First-principles data

rhombohedral Al$_{2}$NiGeO$_{6}$ (R3, No. 146) was studied in r²SCAN+U (remark: the magnetic order is undecided), where its largest atomic magnetic moment equals 1.68 μB, its magnetisation μ$_{0M}$ equals 0.26 T and its energy change from FM to the most stable non-FM ordering equals 0.0 meV per magnetic atom.
Within r²SCAN+rVV10, SnICl (Pnma) is found to have a crystallographic density D$_{x}$ of 4.93 g cm⁻³, an energy above the lowest-energy combination of other phases of -18 meV/atom and an E$_{coh}$ per atom of 2.97 eV per atom.
As measured, MnS (F-43m) has a volume of 21.95 Å³/atom (diffraction). Within DFT-r2SCAN, hexagonal manganous sulfide (MnS) (P6$_{3}$/mmc, No. 194) is found to have an atomic volume of 17.4 Å³/atom.
Within DFT-HSE06, Li2MgS2 (Pmn21) is found to have a calculated E$_{g}$^dir of 4.53 eV and a crystallographic density D$_{x}$ of 1.82 g cm⁻³.
Within DFT-PBEsol, tetragonal Rh$_{2}$LaSi$_{2}$ (I4/mmm, No. 139) is found to have a ΔE$_{f}$ of -1.11 eV per atom.
Within DFT-r2SCAN, MnIr2S4 (Fd-3m) is found to have a magnetic moment of 0.00 μB/atom.
trigonal Ta$_{2}$HgBa$_{3}$O$_{9}$ (P$\bar{3}$m1, No. 164) was studied in an optimally tuned hybrid (PBE-based, with a spin-orbit correction), where its calculated difference between the minimum direct gap and the fundamental gap with the optimally tuned hybrid functional equals 0.12 eV.
rhombohedral MnRa$_{2}$Cl$_{6}$ (R$\bar{3}$, No. 148) was studied in DFT-r2SCAN, where its largest atomic magnetic moment equals 4.40 μB, its magnetisation μ$_{0M}$ equals 0.00 T and its energy change from FM to the most stable non-FM ordering equals -2 meV per magnetic atom.